DFT results

| Compound | Symmetry | Case | Theory | Remark | Calculated band gap [eV] | measured |
|---|---|---|---|---|---|---|
| TiV2CrN4 | Imma | Imma order with 62% unlike pairs | SOGGA | doubtful | 0.00 | - |
| Cr3NbHf2N6 | P3m1 | at 2.5 GPa | r2SCAN | - | 0.00 | - |
| Ti$_6$O | #163 | +1% biaxial strain in the (0001) plane | r2SCAN | - | 0.00 | - |
| Hf$_2$Ge | #140 | +0.5% uniaxial strain along [001] | PBEsol | - | 0.00 | unstrained Hf2Ge (I4/mcm): band gap = 0 eV (metallic, no gap) |
| Na$_2$Cd$_2$AsP | #115 | - | PBEsol+D3 | - | 0.00 | - |
| CePt$_4$In | #216 | +1% biaxial strain in the (001) plane | HSE06 | - | 0.00 | unstrained CePt4In (cubic, F-43m): band gap = 0 eV (a metal, no gap) |
| B$_2$Al$_5$P$_7$ | #160 | at 4 GPa | r2SCAN | - | 1.27 | - |
| CaGeTe$_2$ | #123 | - | LDA | - | 0.73 | - |
| Co$_3$Ga | #63 | no spin | HISS | - | 0.00 | - |
| SrCaAu$_2$Ga$_2$ | #164 | - | LDA (VWN) | - | 0.00 | - |
| CaRuPb2O6 | R-3 | +4.5% uniaxial strain along [1-100], other dimensions held | r2SCAN | - | 0.00 | - |
| LuSbO$_4$ | #141 | on the lattice of LuVO4 | PBEsol+U | - | 2.47 | - |
| CsVAs$_2$O$_7$ | #5 | - | r2SCAN | - | 1.01 | - |
| S | #14 | -2.4% uniaxial strain along [001] | HSE06+D3 | doubtful: the k-points may have missed a band edge, or a crossing of bands | 3.53 | unstrained S (orthorhombic, Fddd): band gap = 2.6 eV |
| CrSb2 | Pnn2 | +2% uniaxial strain along [100] | LDA | - | 0.00 | unstrained CrSb2 (marcasite, Pnnm): band gap = 0.07 eV |
| SrCuSb | #194 | - | HSE06 | - | 0.49 | - |